Computed values

Ag2ZnSiTeS3 (P1, #1) was studied in r2SCAN+rVV10, where its mean atomic volume equals 22 A^3/atom.
Within DFT (r2SCAN), ScHf3Si4 (Pmm2, #25) is found to have a mean atomic volume of 17 A^3/atom.
Within DFT (r2SCAN), Gd(OH)2Cl (P2_1/m, #11) is found to have a mean atomic volume of 12 A^3/atom. In the lab, it shows a volume of 12.00 Å³/atom (141 K, diffraction).
Within r2SCAN+rVV10, LaGa2 (P6/mmm, #191) is found to have a mean atomic volume of 24 A^3/atom. When it is measured, the volume is 23.71 Å³/atom (diffraction).
PbNb2O6 (C2/c, #15) was studied in DFT (r2SCAN), where its mean atomic volume equals 13 A^3/atom. Experimentally, PbNb2O6 (R3m) has a volume of 13.62 Å³/atom (diffraction).
Within DFT (r2SCAN), ordered Sc1.5Ga0.5N (P6_3/mmc, #194) is found to have a mean atomic volume of 14 A^3/atom.
Zr3Cu4Si6 (I4/mmm, #139) was studied in DFT (r2SCAN), where its mean atomic volume equals 15 A^3/atom. Experiment gives it a volume of 15.17 Å³/atom (diffraction).
NaInTe2 (I-42d) was studied in r2SCAN+rVV10, where its mean atomic volume equals 37 A^3/atom. Measurements on NaInTe2 (I4/mcm) find a volume of 31.53 Å³/atom (diffraction).
Within DFT (r2SCAN), La4ScTe5 (R-3m, #166) is found to have a mean atomic volume of 32 A^3/atom.
Rb2RuO4 (Pnma, #62) was studied in DFT (r2SCAN), where its mean atomic volume equals 20 A^3/atom.
Within DFT (r2SCAN), Mg2Ge2As3P (C2, #5) is found to have a mean atomic volume of 24 A^3/atom.
CuInSiS4 (I-4) was studied in r2SCANh, where its mean atomic volume equals 22 A^3/atom.
Hg3Cd8WTe12 (P1) was studied in r2SCAN+rVV10, where its mean atomic volume equals 34 A^3/atom.
Within r2SCAN+U, Sr16Cr7RhSb8O48 (I4/m, #87) is found to have a mean atomic volume of 12 A^3/atom.
Within hybrid DFT (HSE06), ordered Ga0.125Al0.875N (Cm, #8) is found to have a mean atomic volume of 10 A^3/atom.
Within HSEsol, TaGe38Sb7I8 (R3, #146) is found to have a mean atomic volume of 23 A^3/atom.
LaTaON2 (Fmmm, #69) was studied in r2SCANh, where its mean atomic volume equals 13 A^3/atom.
Within DFT (r2SCAN), DyHfF7 (P21) is found to have a mean atomic volume of 15 A^3/atom.
V2SiC (P6_3/mmc, #194) was studied in DFT (r2SCAN), where its mean atomic volume equals 11 A^3/atom.
ordered W0.75Mo0.25 (Fm-3m, #225) was studied in DFT (PBEsol), where its mean atomic volume equals 16 A^3/atom.
Within DFT (r2SCAN), K3SbSeS3 (Cmc2_1, #36) is found to have a mean atomic volume of 30 A^3/atom.
SrAl2O4 (P2_1/c, #14) was studied in DFT (r2SCAN), where its mean atomic volume equals 14 A^3/atom. Measurements on SrAl2O4 (P21) find a volume of 13.71 Å³/atom (diffraction).
perovskite SrIrO3 (Pnma) was studied in DFT (r2SCAN), where its mean atomic volume equals 12 A^3/atom.
Within DFT (r2SCAN), Cd3BeTe4 (P-43m, #215) is found to have a mean atomic volume of 32 A^3/atom.